DFT results

Calculations on In5Ga3Te8 [C2] with SCAN yield a calculated E$_{gap}$ of 0.30 eV.
With HSE06, we obtain for GaAl$_{2}$N$_{3}$ [P3m1] (ordered P3m1 structure with 33% unlike-atom pairs) a calculated E$_{gap}$ of 4.66 eV. Measurements on GaAl2N3 (alloy, P63mc) find a band gap of 4.87 eV (film, optical transmittance and reflectance).